DFT results

r²SCAN+rVV10 run on orthorhombic Bi2Se3 (space group Pnma) finished: incompressibility = 36 GPa [measured: Bi2Se3 (rhombohedral tetradymite, R-3m): bulk modulus = 53 GPa (300 K, high-pressure powder XRD)]
r²SCAN run on Ca2SiO4 (space group R-3) finished: incompressibility = 65 GPa [measured: Ca2SiO4 (P21/c): bulk modulus = 103 GPa (powder)]
GGA-PBEsol run on BiRh2Te3 (space group Pc, monoclinic) finished: shear modulus = 56 GPa, E = 144 GPa
r²SCAN run on Cu3ZnAl2Si5AsP12 (space group I-4, tetragonal) finished: total magnetic moment per atom = 0.00 μ_B/atom